Ge₂OF₂ (C2/m, #12) by rev-vdW-DF2 -> average volume per atom 16.2 Å³ per atom
MgCdS2 (R3m), +2% biaxial strain in the (0001) plane by DFT-r2SCAN -> average volume per atom 24.5 Å³ per atom
Au₃Ag₂Cu₂Al₂ (P3m1, #156) by DFT-PBEsol -> average volume per atom 15.2 Å³ per atom
CsCl-type NiTi by DFT-r2SCAN -> average volume per atom 13.3 Å³ per atom [expt.: NiTi (P21/m): volume 13.73 Å³/atom (diffraction)]
zinc silicon nitride (R3m, #160), under biaxial strain of -2.4% in the (0001) plane by PET-MAD-S 1.6 (machine-learned potential) -> average volume per atom 10.1 Å³ per atom
YGaN2 (P4/mmm), at 3 GPa by DFT (LDA) -> average volume per atom 12.0 Å³ per atom
SiGe₅N₈ (Pm, #6), under biaxial strain of -3% in the (001) plane by DFT-r2SCAN -> average volume per atom 11.6 Å³ per atom
w-boron nitride, under biaxial strain of +0.75% in the (0001) plane by PBE+D3(BJ) -> average volume per atom 6.0 Å³ per atom [expt.: unstrained BN (F-43m): volume 5.91 Å³/atom (diffraction)]
B₂NAs (P-6m2, #187) by DFT (LDA) -> average volume per atom 12.8 Å³ per atom
half-Heusler titanium cobalt antimonide by DFT-r2SCAN -> average volume per atom 16.7 Å³ per atom
Ta₆CN₂ (C2/m, #12) by DFT-PBEsol -> average volume per atom 13.3 Å³ per atom
manganese bismuthide (P6₃/mmc, #194), alternating spin-up and spin-down (10-10) planes by DFT-PBE -> average volume per atom 22.6 Å³ per atom [expt.: MnBi (P63/mmc): volume 24.50 Å³/atom (diffraction)]
CsCl-type LuAg by vdW-DF-cx -> average volume per atom 21.5 Å³ per atom
WMo₃N₄ (P-6m2, #187), +3% strain applied along the [1-100] axis by DFT (LDA) -> average volume per atom 9.9 Å³ per atom
magnesium telluride (Fm-3m, #225) by DFT-PBEsol -> average volume per atom 25.8 Å³ per atom [expt.: MgTe (P63mc): volume 32.42 Å³/atom (diffraction)]
CdZnSi₂O₆ (R3, #146), -1.5% strain applied along the [1-100] axis by PET-OMAD-S (machine-learned potential) -> average volume per atom 9.7 Å³ per atom
Ta3Nb3C2P4 (P-3m1) by DFT-PBEsol -> average volume per atom 14.2 Å³ per atom
NbMoCN (R3m), -3% biaxial strain in the (0001) plane by DFT-PBE -> average volume per atom 10.5 Å³ per atom
aluminium nitride (P6₃/mmc, #194) by r²SCAN+rVV10 -> average volume per atom 15.3 Å³ per atom [expt.: AlN (P63mc): volume 10.43 Å³/atom (diffraction)]
CaOsSe₃ (I4/mcm, #140) by DFT-PBE -> average volume per atom 22.9 Å³ per atom
Y₆ScGaN₈ (C2/m, #12), +1.5% strain applied along the [010] axis by DFT-PBEsol -> average volume per atom 13.4 Å³ per atom
HgZnSeTe (P3m1, #156) by DFT-r2SCAN -> average volume per atom 29.0 Å³ per atom
CdAs2 (I4122) by DFT-r2SCAN -> average volume per atom 25.5 Å³ per atom
PtPdSi2 (Pmc21) by PET-OMat-S (machine-learned potential) -> average volume per atom 15.2 Å³ per atom